Calculated properties

## ZrW2Se4Te2 in P3m1
r2SCAN+rVV10 results
V/N: 23.6 Å³/atom

## Nb4Mo2C3 in P3m1
DFT-r2SCAN results
V/N: 13.5 Å³/atom

## H2VO3 in C2/c, ferromagnetic order
rev-vdW-DF2 results
V/N: 8.4 Å³/atom

## PdO2F in C2221, -3% (010) biaxial strain
DFT-PBEsol results
V/N: 10.9 Å³/atom

## MgAlInS2Te2 in C2
PET-MAD-S 1.6 (machine-learned potential) results
V/N: 29.1 Å³/atom

## ordered Na0.75Li0.25S in Amm2
DFT-HSE06 results
V/N: 25.8 Å³/atom

## AgNiS2 in P63/mmc
DFT-r2SCAN results
V/N: 17.5 Å³/atom

## Ti4VGe3 in I4/mcm
DFT-PBEsol results
V/N: 15.0 Å³/atom

## Pd2BiTe in P-6m2
MACE-MPA-0 (machine-learned potential) results
V/N: 22.7 Å³/atom

## Sc2C in P-3m1, -1.5% (0001) biaxial strain
r2SCAN+rVV10 results
V/N: 17.4 Å³/atom

## NiGe4 in P3121, -1% biaxial strain in the (0001) plane
DFT-r2SCAN results
V/N: 16.5 Å³/atom

## Zr4Ta2SiC4 in C2/m, under 8 GPa
DFT-PBEsol results
V/N: 13.7 Å³/atom

## Tl5AgO2Te in P4/mmm
TPSS results
V/N: 29.9 Å³/atom

## Zn2SnGeN4 in Pmn21, +0.75% biaxial strain in the (010) plane
PET-MAD-S 1.6 (machine-learned potential) results
V/N: 12.5 Å³/atom

## CoCuO4 in I41md
DFT-PBEsol results
V/N: 9.0 Å³/atom

## Sr2HgPBi in P21/m
MACE-MPA-0 (machine-learned potential) results
V/N: 33.8 Å³/atom

## Ca2TaO3 in Immm, under 16 GPa
PET-OMat-S (machine-learned potential) results
V/N: 11.3 Å³/atom

## KNbO3 in Amm2, at 10 GPa
vdW-DF2 results
V/N: 13.0 Å³/atom
observed: KNbO3 (Amm2) at ambient pressure: volume = 12.94 Å³/atom (diffraction)

## TaMoRu2Ni2Si6 in Cm
BEEF-vdW results
V/N: 15.2 Å³/atom

## Cd5S2Se3 in I4/mmm, -1.2% uniaxial strain along [001]
PET-OMat-S (machine-learned potential) results
V/N: 22.5 Å³/atom

## MgBiSeS in R3m
WC results
V/N: 23.0 Å³/atom

## Y2SnTe4 in Cm, under 1.5 GPa
DFT-r2SCAN results
V/N: 33.9 Å³/atom

## HfPtSSe3 in Cm
DFT (LDA) results
V/N: 20.8 Å³/atom

## Cs2MnF4 in Fmmm
MACE-MPA-0+D3(BJ) (machine-learned potential) results
V/N: 20.5 Å³/atom

## BaCaTi2O6 in Pmm2, -1.2% (100) biaxial strain
DFT-HSE06 results
V/N: 12.0 Å³/atom

## BaSr2MgTe4 in Cmmm, P2/m-type order, 62% pairs of dissimilar atoms
DFT-PBEsol results
V/N: 34.8 Å³/atom

## Ag4PbGeS6 in Cm, under 8 GPa
DFT-PBEsol results
V/N: 18.4 Å³/atom

## AgCuCdSiS4 in I-4
DFT-HSE06 results
V/N: 20.9 Å³/atom

## TaSe2 in Fmm2, +1% (010) biaxial strain
rVV10 results
V/N: 23.5 Å³/atom
observed: unstrained TaSe2 (P63/mmc): volume = 21.58 Å³/atom (diffraction)

## CrPt9Ag2 in P4/mmm
DFT-r2SCAN results
remark: doubtful
V/N: 15.4 Å³/atom

## RbTaP2O8 in C2/m, under uniaxial strain of +1% in the [001] direction
DFT-HSE06 results
V/N: 16.5 Å³/atom

## ZrCo2Al in P4/mmm, P4/mmm-type order, 33% pairs of dissimilar atoms
EAM (force field) results
V/N: 14.9 Å³/atom